Within r²SCAN+rVV10 and r²SCAN, mercuric iodate (Hg(IO₃)₂) (P2₁, #4) is found to have a strongest Raman line of 699 cm-1, a strongest Raman line percent of area of 13, a strongest Raman line efficiency of 650 ×10⁻⁹ per cm per sr, a total Raman efficiency of 5100 ×10⁻⁹ per cm per sr and a mean electronic permittivity of 4.49.
trechmannite (AgAsS₂) was studied in r2SCAN, where its strongest Raman line equals 374 cm-1, its strongest Raman line percent of area equals 29, its strongest Raman line efficiency equals 7100 ×10⁻⁹ per cm per sr, its total Raman efficiency equals 24000 ×10⁻⁹ per cm per sr and its mean electronic permittivity equals 7.74.
BiCuO₂ (P2₁/m, #11) was studied in r²SCAN+rVV10 and r²SCAN, where its strongest Raman line equals 139 cm-1, its strongest Raman line percent of area equals 33, its strongest Raman line efficiency equals 2800 ×10⁻⁹ per cm per sr, its total Raman efficiency equals 8500 ×10⁻⁹ per cm per sr and its mean electronic permittivity equals 6.65.
Within r2SCAN, Sr₃In(BO₃)₃ (R3̄, #148) is found to have a strongest Raman line of 353 cm-1, a strongest Raman line percent of area of 17, a strongest Raman line efficiency of 24 ×10⁻⁹ per cm per sr, a total Raman efficiency of 140 ×10⁻⁹ per cm per sr and a mean electronic permittivity of 3.10.
I-copper tungsten sulfide (I4̄2m, #121) was studied in r²SCAN+rVV10 and r²SCAN, where its strongest Raman line equals 462 cm-1, its strongest Raman line percent of area equals 52, its strongest Raman line efficiency equals 2900 ×10⁻⁹ per cm per sr, its total Raman efficiency equals 5700 ×10⁻⁹ per cm per sr and its mean electronic permittivity equals 6.31.
ZnSc₂O₄ (Fd3̄m, #227) was studied in r2SCAN, where its strongest Raman line equals 387 cm-1, its strongest Raman line percent of area equals 75, its strongest Raman line efficiency equals 140 ×10⁻⁹ per cm per sr, its total Raman efficiency equals 190 ×10⁻⁹ per cm per sr and its mean electronic permittivity equals 4.15.
Within r2SCAN, SrMgNiH4 (P213) is found to have a strongest Raman line of 515 cm-1, a strongest Raman line percent of area of 22, a strongest Raman line efficiency of 1500 ×10⁻⁹ per cm per sr, a total Raman efficiency of 6600 ×10⁻⁹ per cm per sr and a mean electronic permittivity of 6.35.
AgGaP₂S₆ (C2, #5) was studied in r²SCAN+rVV10 and r²SCAN, where its strongest Raman line equals 373 cm-1, its strongest Raman line percent of area equals 28, its strongest Raman line efficiency equals 1600 ×10⁻⁹ per cm per sr, its total Raman efficiency equals 5900 ×10⁻⁹ per cm per sr and its mean electronic permittivity equals 6.57.
Within r2SCAN, Mg3Ti2O7 (Cmc21) is found to have a strongest Raman line of 220 cm-1, a strongest Raman line percent of area of 12, a strongest Raman line efficiency of 320 ×10⁻⁹ per cm per sr, a total Raman efficiency of 2800 ×10⁻⁹ per cm per sr and a mean electronic permittivity of 4.68.
In the lab, GeO2 (P42/mnm) shows an electronic permittivity of 4.1 (in the basal plane). germanium dioxide (GeO₂) (Cc, #9) was studied in r2SCAN, where its strongest Raman line equals 388 cm-1, its strongest Raman line percent of area equals 67, its strongest Raman line efficiency equals 210 ×10⁻⁹ per cm per sr, its total Raman efficiency equals 320 ×10⁻⁹ per cm per sr and its mean electronic permittivity equals 2.61.
Within r2SCAN, cubic yttrium oxyfluoride (F4̄3m, #216) is found to have a strongest Raman line of 268 cm-1, a strongest Raman line percent of area of 65, a strongest Raman line efficiency of 110 ×10⁻⁹ per cm per sr, a total Raman efficiency of 160 ×10⁻⁹ per cm per sr and a mean electronic permittivity of 3.33.
Hf2TiNi4Sb4 (I-42m) was studied in r2SCAN, where its strongest Raman line equals 229 cm-1, its strongest Raman line percent of area equals 24, its strongest Raman line efficiency equals 1800 ×10⁻⁹ per cm per sr, its total Raman efficiency equals 7600 ×10⁻⁹ per cm per sr and its mean electronic permittivity equals 18.43.
Ba₄PtTi₂O₁₀ (Cmce, #64) was studied in r2SCAN, where its strongest Raman line equals 724 cm-1, its strongest Raman line percent of area equals 27, its strongest Raman line efficiency equals 390 ×10⁻⁹ per cm per sr, its total Raman efficiency equals 1500 ×10⁻⁹ per cm per sr and its mean electronic permittivity equals 4.60.
ilmenite-type TlSbO₃ was studied in r²SCAN+rVV10 and r²SCAN, where its strongest Raman line equals 61 cm-1, its strongest Raman line percent of area equals 42, its strongest Raman line efficiency equals 760 ×10⁻⁹ per cm per sr, its total Raman efficiency equals 1800 ×10⁻⁹ per cm per sr and its mean electronic permittivity equals 4.24.
Within r2SCAN, TiSn2O4 (P42/mbc) is found to have a strongest Raman line of 652 cm-1, a strongest Raman line percent of area of 39, a strongest Raman line efficiency of 2400 ×10⁻⁹ per cm per sr, a total Raman efficiency of 6100 ×10⁻⁹ per cm per sr and a mean electronic permittivity of 6.48.
Within r2SCAN, Ba2TbNbO6 (I4/m) is found to have a strongest Raman line of 797 cm-1, a strongest Raman line percent of area of 25, a strongest Raman line efficiency of 78 ×10⁻⁹ per cm per sr, a total Raman efficiency of 310 ×10⁻⁹ per cm per sr and a mean electronic permittivity of 4.47.
Within r2SCAN, BiGaO3 (Cm) is found to have a strongest Raman line of 89 cm-1, a strongest Raman line percent of area of 34, a strongest Raman line efficiency of 610 ×10⁻⁹ per cm per sr, a total Raman efficiency of 1800 ×10⁻⁹ per cm per sr and a mean electronic permittivity of 5.07.
Within r²SCAN+rVV10 and r²SCAN, Mg3In2S6 (R3) is found to have a strongest Raman line of 179 cm-1, a strongest Raman line percent of area of 42, a strongest Raman line efficiency of 730 ×10⁻⁹ per cm per sr, a total Raman efficiency of 1700 ×10⁻⁹ per cm per sr and a mean electronic permittivity of 4.50.
Within r2SCAN, MgZnF4 (Pnc2) is found to have a strongest Raman line of 266 cm-1, a strongest Raman line percent of area of 20, a strongest Raman line efficiency of 1.7 ×10⁻⁹ per cm per sr, a total Raman efficiency of 8.5 ×10⁻⁹ per cm per sr and a mean electronic permittivity of 2.19.
Within r2SCAN, Ba₂Lu₂O₅ (Ima2, #46) is found to have a strongest Raman line of 615 cm-1, a strongest Raman line percent of area of 19, a strongest Raman line efficiency of 37 ×10⁻⁹ per cm per sr, a total Raman efficiency of 190 ×10⁻⁹ per cm per sr and a mean electronic permittivity of 3.79.
SrAgTeF (P4/nmm, #129) was studied in r2SCAN, where its strongest Raman line equals 72 cm-1, its strongest Raman line percent of area equals 31, its strongest Raman line efficiency equals 450 ×10⁻⁹ per cm per sr, its total Raman efficiency equals 1500 ×10⁻⁹ per cm per sr and its mean electronic permittivity equals 5.67.
Within r2SCAN, TlZnAsO₄ (P2₁, #4) is found to have a strongest Raman line of 835 cm-1, a strongest Raman line percent of area of 14, a strongest Raman line efficiency of 99 ×10⁻⁹ per cm per sr, a total Raman efficiency of 710 ×10⁻⁹ per cm per sr and a mean electronic permittivity of 3.54.
LaGeSbO₆ (P312, #149) was studied in r2SCAN, where its strongest Raman line equals 704 cm-1, its strongest Raman line percent of area equals 61, its strongest Raman line efficiency equals 170 ×10⁻⁹ per cm per sr, its total Raman efficiency equals 280 ×10⁻⁹ per cm per sr and its mean electronic permittivity equals 3.69.
Within r2SCAN, MgAl₂GeN₄ (I4̄2m, #121) is found to have a strongest Raman line of 736 cm-1, a strongest Raman line percent of area of 46, a strongest Raman line efficiency of 89 ×10⁻⁹ per cm per sr, a total Raman efficiency of 190 ×10⁻⁹ per cm per sr and a mean electronic permittivity of 4.49.
Within r²SCAN+rVV10 and r²SCAN, Ag₄TiSe₄ (I4̄2m, #121) is found to have a strongest Raman line of 229 cm-1, a strongest Raman line percent of area of 49, a strongest Raman line efficiency of 6200 ×10⁻⁹ per cm per sr, a total Raman efficiency of 13000 ×10⁻⁹ per cm per sr and a mean electronic permittivity of 7.85.
Measurements on Y2O3 (Ia-3) find an electronic permittivity of 3.72 (square of refractive index). Within r2SCAN, monoclinic yttrium oxide (C2/m, #12) is found to have a strongest Raman line of 148 cm-1, a strongest Raman line percent of area of 10, a strongest Raman line efficiency of 31 ×10⁻⁹ per cm per sr, a total Raman efficiency of 310 ×10⁻⁹ per cm per sr and a mean electronic permittivity of 4.03.
Within r2SCAN, beta-lithium orthotantalate is found to have a strongest Raman line of 809 cm-1, a strongest Raman line percent of area of 37, a strongest Raman line efficiency of 160 ×10⁻⁹ per cm per sr, a total Raman efficiency of 430 ×10⁻⁹ per cm per sr and a mean electronic permittivity of 3.57.
Ba₃Ca₂Si₂N₆ (C2/c, #15) was studied in r2SCAN, where its strongest Raman line equals 122 cm-1, its strongest Raman line percent of area equals 9, its strongest Raman line efficiency equals 98 ×10⁻⁹ per cm per sr, its total Raman efficiency equals 1100 ×10⁻⁹ per cm per sr and its mean electronic permittivity equals 5.36.
Within r²SCAN+rVV10 and r²SCAN, AsTeS2 (P1) is found to have a strongest Raman line of 153 cm-1, a strongest Raman line percent of area of 61, a strongest Raman line efficiency of 240000 ×10⁻⁹ per cm per sr, a total Raman efficiency of 390000 ×10⁻⁹ per cm per sr and a mean electronic permittivity of 7.81.
Within r2SCAN, Ba3La4O9 (R3) is found to have a strongest Raman line of 287 cm-1, a strongest Raman line percent of area of 20, a strongest Raman line efficiency of 100 ×10⁻⁹ per cm per sr, a total Raman efficiency of 510 ×10⁻⁹ per cm per sr and a mean electronic permittivity of 3.96.
Within r2SCAN, lanthanum hafnate pyrochlore is found to have a strongest Raman line of 301 cm-1, a strongest Raman line percent of area of 63, a strongest Raman line efficiency of 260 ×10⁻⁹ per cm per sr, a total Raman efficiency of 410 ×10⁻⁹ per cm per sr and a mean electronic permittivity of 4.30.
barium metasilicate (BaSiO₃) (C2/c, #15) was studied in r2SCAN, where its strongest Raman line equals 961 cm-1, its strongest Raman line percent of area equals 21, its strongest Raman line efficiency equals 30 ×10⁻⁹ per cm per sr, its total Raman efficiency equals 140 ×10⁻⁹ per cm per sr and its mean electronic permittivity equals 2.70.